{"formula": "RuO4", "sg": "#15", "case": "-3% biaxial strain parallel to (100)", "measured": "unstrained RuO4 (monoclinic, C2/c): density = 3.29 g/cm³ (relative density)", "xc": "r2SCAN+D3(BJ)", "lattice constant a [Å]": 9.218, "lattice constant b [Å]": 4.178, "lattice constant c [Å]": 8.022, "density [g/cm³]": 3.937, "mean distance to the nearest neighbour [Å]": 1.688, "shortest distance from Ru to its first shell of neighbours [Å]": 1.688}
{"formula": "ordered LuSe0.25S0.75", "sg": "#65", "xc": "r2SCAN meta-GGA", "density [g/cm³]": 9.024, "mean distance to the nearest neighbour [Å]": 2.662, "lattice constant a [Å]": 7.717, "lattice constant b [Å]": 10.88, "lattice constant c [Å]": 3.835, "mean distance from the Lu site to its 6 nearest neighbours [Å]": 2.723}
{"formula": "PdHf3", "sg": "#223", "xc": "SCAN+rVV10", "volume [Å³ per atom]": 19.0}
{"formula": "MgAg2GeSe4", "sg": "Fmm2", "xc": "MS1", "remark": "doubtful: it includes the strain energy of another functional's geometry", "energy relative to the I-4 order [meV/atom]": 16.39}
{"formula": "ZnSnPb2S4", "sg": "#6", "xc": "TASK", "median energy of the optical transitions [eV]": 5.885}
{"formula": "CoSb2O6", "sg": "P-31m", "xc": "DFT (PBEsol)", "formation energy [eV per atom]": -1.27}
{"formula": "MnGa2", "sg": "P4/mmm", "xc": "r2SCAN meta-GGA", "density [g/cm³]": 6.615, "mean distance to the nearest neighbour [Å]": 2.524, "lattice constant a [Å]": 4.314, "lattice constant c [Å]": 2.622, "mean distance from the Mn site to its 10 nearest neighbours [Å]": 2.544}
{"formula": "AlB2-type CrB2", "case": "uniaxial strain ε = -0.5% along [0001]", "measured": "unstrained CrB2 (P6/mmm): volume = 7.82 Å³/atom (diffraction)", "xc": "DFT (PBEsol)", "volume [Å³ per atom]": 7.4}
{"formula": "TiMoZrHfO8", "sg": "#16", "case": "uniaxial strain ε = -0.8% along [010]", "xc": "sX-LDA", "largest spin moment on one atom [μB]": 1.777}
{"formula": "Ni3GeTe2", "sg": "#194", "xc": "BEEF-vdW", "formation energy [eV per atom]": -0.24}
{"formula": "GaPdNb6", "sg": "#148", "xc": "SCAN+rVV10", "computed band gap [eV]": 0.00}
{"formula": "GeHf4S7Se3", "sg": "P3m1", "xc": "DFT-LDA", "computed band gap [eV]": 0.00}
{"formula": "MnSrNa2P2O8", "sg": "#164", "case": "at the lattice parameters of Na2BaMnP2O8", "xc": "revTPSS", "largest spin moment on one atom [μB]": 4.500}
{"formula": "HgCdBeSe3", "sg": "#156", "case": "+1% biaxial strain parallel to (0001)", "xc": "HSE06 hybrid DFT", "volume [Å³ per atom]": 25.4}
{"formula": "Cu2CaCs2S4", "sg": "#12", "xc": "r2SCAN+SOC", "volume [Å³ per atom]": 25.7}
{"formula": "rock-salt YN", "sg": "Fm-3m", "case": "-0.8% biaxial strain in the (110) plane", "measured": "unstrained YN (Fm-3m): band gap = 1.5 eV", "xc": "GW (G0W0 from r2SCAN)", "computed band gap [eV]": 0.74}